Q: What does r2SCAN meta-GGA give for In3P2Sb (I-4m2)?
A: The atomic volume is 29 Å³ per atom.

Task: estimate the HSE06 hybrid DFT result for Mg2ZnCdIn2 (P-4m2).
Answer: calculated band gap Eg 0.0 eV

Q: What does r2SCAN meta-GGA give for Mg2CdZnS4 (Amm2)?
A: The mass density is 3.267 g/cm³, the mean nearest-neighbour distance is 2.404 Å, the a-axis length is 3.992 Å, the lattice constant b is 8.023 Å, the lattice parameter c is 11.26 Å and the avg. distance from S to its 4 NNs is 2.447 Å.

Task: estimate the rev-vdW-DF2 result for SrRu2SiAs (I4mm).
Answer: atomic volume 19 Å³ per atom

Task: estimate the SCAN result for Ir2PdIn2Ga (I4mm) (remark: doubtful: it includes the strain energy of another functional's geometry).
Answer: E_f -0.3 eV per atom

Q: What does DFT-LDA give for Mg2Pt3Zn3 (Amm2)?
A: The density of states within about 0.2 eV of the Fermi energy is 0.242 states/eV per atom.

Q: What does HSE06 hybrid DFT give for Rb2InSbI6 (R3) (pressure: 1 GPa)?
A: The calculated band gap Eg is 0.7 eV.

Task: estimate the optB88-vdW result for WAl2 (Cmcm) (pressure: 6 GPa).
Answer: density of states within about 0.2 eV of the Fermi energy 0.243 states/eV per atom

Q: What does r2SCAN meta-GGA give for AlP (P42/mnm)?
A: The a-axis length is 6.634 Å, the lattice parameter c is 3.893 Å, the mass density is 2.247 g/cm³, the mean nearest-neighbour distance is 2.352 Å, the shortest Al nearest-neighbour distance is 2.352 Å and the longest Al bond length in the first coordination shell is 2.386 Å.
Experimentally, AlP (cubic, F-43m) has a density of 2.4 g/cm³ (300 K).

Q: What does PET-OMAD-S (machine-learned potential) give for Mg2HfTiN4 (P2/m)?
A: The atomic volume is 10 Å³ per atom.

Task: estimate the DFT (PBEsol) result for CuIn (P63/mmc) (+3% strain along [1-100], no Poisson relaxation).
Answer: density of states within about 0.2 eV of the Fermi energy 0.441 states/eV per atom, mean Fermi speed 10.13 10⁵ m/s, energy relative to the unstrained structure 4.877 meV/atom and uniaxial stress (tension positive) 2.831 GPa

Task: estimate the r2SCAN meta-GGA result for Ba3SrAu2O4Br2 (Cm) (same cell size and shape as Ba3SrAu2O4I2).
Answer: mean nearest-neighbour distance 2.438 Å and average distance from the Br site to its 18 nearest neighbors 3.960 Å

Q: What does r2SCAN+rVV10 give for Hf2TaNbS4Se4 (C2/m)?
A: The calculated band gap Eg is 0.0 eV.

Task: estimate the r2SCAN+rVV10 result for InAl6P4Sb3 (Cm).
Answer: average electron effective mass 0.34 m0

Q: What does DFT (PBEsol) give for ZrTiPd2Cu2Al2 (P-4m2)?
A: The calculated band gap Eg is 0.0 eV.

Q: What does r2SCAN meta-GGA give for KBiSSe (R3m)?
A: The atomic volume is 29 Å³ per atom.

Q: What does DFT (PBEsol) give for Al5Sn (Cmmm)?
A: The density of states within about 0.2 eV of the Fermi energy is 0.425 states/eV per atom, the direction-averaged Drude plasma frequency is 11.44 eV and the direction-averaged ρλ is 5.597 10⁻¹⁶ Ω m².

Task: estimate the LAK result for LiRh2Al (Fm-3m).
Answer: E_f -0.7 eV per atom

Q: What does r2SCAN meta-GGA give for HfWIn4 (F-43m)?
A: The E_f is 0.7 eV per atom.

Q: What does DFT (PBEsol) give for CuGaSnSe4 (I-4) (same cell size and shape as CuAlSnSe4)?
A: The minimum optical phonon frequency ω_min at the Γ point (imaginary modes negative) is 66.19 cm-1.

Q: What does SevenNet-0 (machine-learned potential) give for MnNi3Ga2 (P-3m1) (+1.5% biaxial strain in the (0001) plane, other dimensions held) (remark: without LO-TO splitting)?
A: The maximum zone-center phonon frequency (no LO-TO splitting) is 220 cm-1.

Q: What does DFT (PBEsol) give for SiO2 (C2221)?
A: The atomic volume is 15 Å³ per atom.
As measured, it has a volume of 15.08 Å³/atom (diffraction).

Q: What does r2SCAN meta-GGA give for Sn3As4 (P-43m)?
A: The a-axis length is 5.816 Å, the mass density is 5.537 g/cm³ and the mean nearest-neighbour distance is 2.652 Å.

Q: What does rev-vdW-DF2 give for Ti3N (P6322)?
A: The E_f is -1.1 eV per atom.